{"formula": "Y6Fe3Ni", "sg": "No. 38", "xc": "r²SCAN", "volume per atom [Å³/atom]": 23.6}
{"formula": "SrMg2O3", "sg": "No. 12", "xc": "r²SCAN", "volume per atom [Å³/atom]": 12.7}
{"formula": "BaFe2GeSe6", "sg": "No. 23", "xc": "r²SCAN", "volume per atom [Å³/atom]": 29.4}
{"formula": "Ti3MoN5", "sg": "No. 12", "xc": "r²SCAN", "volume per atom [Å³/atom]": 10.3}
{"formula": "FePtSi2", "sg": "No. 31", "xc": "GGA-PBEsol", "volume per atom [Å³/atom]": 13.1}
{"formula": "Hg6Ti2VS6", "sg": "No. 148", "xc": "r²SCAN", "volume per atom [Å³/atom]": 22.7}
{"formula": "TaBeB", "sg": "No. 105", "xc": "r²SCAN", "volume per atom [Å³/atom]": 9.9}
{"formula": "InW4O4", "sg": "No. 166", "xc": "r²SCAN", "volume per atom [Å³/atom]": 15.7}
{"formula": "LiCoNi2", "sg": "No. 225", "xc": "r²SCAN", "volume per atom [Å³/atom]": 10.8}
{"formula": "Nb4SiC2", "sg": "No. 63", "xc": "r²SCAN", "volume per atom [Å³/atom]": 13.6}
{"formula": "NaCaBiO4", "sg": "No. 91", "xc": "HSE06", "volume per atom [Å³/atom]": 15.4}
{"formula": "HfZnP", "sg": "No. 156", "xc": "r²SCAN+rVV10", "volume per atom [Å³/atom]": 17.4}
{"formula": "Sn2(PO4)F", "sg": "No. 4", "case": "spin-restricted", "xc": "r²SCAN+rVV10", "volume per atom [Å³/atom]": 15.5}
{"formula": "Cr2SnBi4", "sg": "No. 123", "xc": "r²SCAN+rVV10", "volume per atom [Å³/atom]": 26.9}
{"formula": "Ga3Se4", "sg": "No. 38", "xc": "r²SCAN+rVV10", "volume per atom [Å³/atom]": 26.9}
{"formula": "HfW4O12", "sg": "P-1", "xc": "HSE06", "volume per atom [Å³/atom]": 12.2}
{"formula": "Cu2Mo2Te5", "sg": "P21/c", "xc": "r²SCAN+rVV10", "volume per atom [Å³/atom]": 22.9}
{"formula": "Hf(CO3)2", "sg": "No. 14", "xc": "r²SCAN+rVV10", "volume per atom [Å³/atom]": 12.2}
{"formula": "AlCr7O12", "sg": "No. 148", "xc": "r²SCAN+U", "volume per atom [Å³/atom]": 9.6}
{"formula": "Ni3Bi2S2", "sg": "No. 1", "xc": "r²SCAN+rVV10", "volume per atom [Å³/atom]": 18.6, "measured": "Ni3Bi2S2 (C2/m): volume 18.28 Å³/atom (diffraction)"}
{"formula": "InTiO3", "sg": "No. 193", "xc": "r²SCAN+U", "volume per atom [Å³/atom]": 15.6}
{"formula": "ThCr2Si2-type SrCo2P2", "sg": "I4/mmm", "xc": "r²SCAN", "volume per atom [Å³/atom]": 16.5, "measured": "volume 16.71 Å³/atom (diffraction)"}
{"formula": "Be2AlO2N", "sg": "No. 36", "xc": "r²SCAN", "volume per atom [Å³/atom]": 8.0}
{"formula": "Li2MgZnP2", "sg": "No. 115", "xc": "LAK", "volume per atom [Å³/atom]": 16.9}
{"formula": "Ba5B29O4", "sg": "No. 5", "xc": "r²SCAN", "volume per atom [Å³/atom]": 10.8}
{"formula": "MgHfMn2", "sg": "No. 1", "xc": "r²SCAN", "volume per atom [Å³/atom]": 17.6}
{"formula": "GdInO2", "sg": "No. 156", "xc": "r²SCAN", "volume per atom [Å³/atom]": 16.7}
{"formula": "AuRhGe2S6", "sg": "No. 15", "xc": "r²SCAN+rVV10", "volume per atom [Å³/atom]": 19.8}
{"formula": "K10MgSc8GeS20", "sg": "No. 3", "xc": "HSE06", "volume per atom [Å³/atom]": 22.9}
{"formula": "Bi2WTe5", "sg": "No. 5", "xc": "r²SCAN+rVV10", "volume per atom [Å³/atom]": 32.5}
{"formula": "ScMoSbO6", "sg": "No. 2", "xc": "r²SCAN+rVV10", "volume per atom [Å³/atom]": 14.2}
{"formula": "SnIrS4", "sg": "No. 62", "xc": "r²SCAN+rVV10", "volume per atom [Å³/atom]": 19.4}